V$_2$Ag$_6$C (#164)
functional: r2SCAN
density: 9.24 g/cm3
energy relative to competing phases: 67 meV per atom
cohesive energy: 3.91 eV per atom
D(E$_F$): 0.43 per eV per atom

Ba2BiGaO6 (Fm-3m)
functional: r2SCAN
density: 7.75 g/cm3
energy relative to competing phases: 5 meV per atom
cohesive energy: 4.79 eV per atom

CaFeMoSb$_2$(PO$_4$)$_6$ (#146)
functional: r²SCAN+U
density: 3.68 g/cm3

Ca$_3$Sn$_2$GeTe$_6$ (#164)
functional: HSE06+D3
total magnetic moment per atom: 0.0 μB/atom

BiScO$_3$ (#62)
functional: HSE06
calculated bandgap: 3.8 eV

Mg2Al2S5 (P-3m1)
functional: HSE06
total magnetic moment per atom: 0.0 μB/atom

Zr$_3$SiO$_8$ (#121), (001) facet
functional: r2SCAN
E$_{surf}$: 1.4 J/m^2

HfTiMn2FeSi (Cmc21)
functional: r2SCAN
total magnetic moment per atom: 0.8 μB/atom

K$_3$AgSn$_2$O$_6$ (#4)
functional: r2SCAN
enthalpy of formation: -1.5 eV per atom

Na2Y2B2TeO10 (P21/c)
functional: r2SCAN
cell volume per atom: 12 Å3/atom
observed: volume = 12.00 Å³/atom (293 K, diffraction)

BaPt2Sn (Pmmn), (001) surface
functional: r2SCAN
E$_{surf}$: 0.5 J/m^2

Sc$_5$SiN$_5$ (#123)
functional: r2SCAN
bulk elastic modulus: 199 GPa